DFT results

Q: What does r2SCAN give for Y2Sc3Se6 (space group C2/m, monoclinic)?
A: The shear elastic modulus is 44.4 GPa, the Young's modulus (Y) is 110 GPa, the Poisson's ratio ν is 0.24, the D_calc is 5.05 g/cm3, the bulk modulus B is 69.0 GPa and the elastic anisotropy (universal index) is 0.84.

Task: estimate the r2SCAN result for Y4CoIn3 (space group P4/mmm).
Answer: shear elastic modulus 35.8 GPa, Young's modulus (Y) 90.8 GPa, Poisson's ratio ν 0.27, D_calc 6.35 g/cm3, bulk modulus B 65.1 GPa and elastic anisotropy (universal index) 0.88

Task: estimate the r2SCAN result for La2Pt2SbP (space group P3m1).
Answer: shear elastic modulus 38.0 GPa, Young's modulus (Y) 102 GPa, Poisson's ratio ν 0.34, D_calc 9.65 g/cm3, bulk modulus B 99.8 GPa and elastic anisotropy (universal index) 0.20

Task: estimate the r2SCAN+rVV10 result for zero-dimensional perovskite Cs4PbBr6 (space group R-3c).
Answer: shear elastic modulus 8.0 GPa, Young's modulus (Y) 20.2 GPa, Poisson's ratio ν 0.26, D_calc 4.40 g/cm3, bulk modulus B 14.2 GPa and elastic anisotropy (universal index) 0.25
When Cs4PbBr6 (R-3c) is measured, the bulk modulus is 10.5 GPa (single crystal, high-pressure single-crystal XRD).

Task: estimate the r2SCAN+U result for rhodonite (CaMn4Si5O15).
Answer: shear elastic modulus 50.0 GPa, Young's modulus (Y) 130 GPa, Poisson's ratio ν 0.30, D_calc 3.60 g/cm3, bulk modulus B 107 GPa and elastic anisotropy (universal index) 0.37
Experiment gives CaMn4Si5O15 (P-1) a density of 3.67 g/cm³ (rhodonite, single crystal).

Q: What does r2SCAN+rVV10 give for In2S5 (space group Cc, monoclinic)?
A: The shear elastic modulus is 13.8 GPa, the Young's modulus (Y) is 36.1 GPa, the Poisson's ratio ν is 0.30, the D_calc is 3.92 g/cm3, the bulk modulus B is 30.2 GPa and the elastic anisotropy (universal index) is 0.89.

Task: estimate the r2SCAN result for YSc2Ag4Si4 (space group Immm, orthorhombic).
Answer: shear elastic modulus 62.9 GPa, Young's modulus (Y) 158 GPa, Poisson's ratio ν 0.26, D_calc 6.06 g/cm3, bulk modulus B 109 GPa and elastic anisotropy (universal index) 0.14

Q: What does r2SCAN+rVV10 give for BaSn3S6 (space group P2_1/m, monoclinic)?
A: The shear elastic modulus is 25.6 GPa, the Young's modulus (Y) is 65.7 GPa, the Poisson's ratio ν is 0.28, the D_calc is 4.66 g/cm3, the bulk modulus B is 50.5 GPa and the elastic anisotropy (universal index) is 0.56.